Computed values

cubic Cd₃ZnO₄ in P4̄3m, (110) plane strained biaxially by -0.5% by HSE06 hybrid DFT => calculated smallest direct gap 1.215 eV, energy relative to the unstrained cell 0.342 meV/atom, mean in-plane stress, positive in tension -0.724 GPa; vs experiment: unstrained Cd3ZnO4 (alloy, Fm-3m): optical gap 2.8 eV
monoclinic Sb₂SO₆ in C2/c by r2SCAN meta-GGA => calculated smallest direct gap 3.791 eV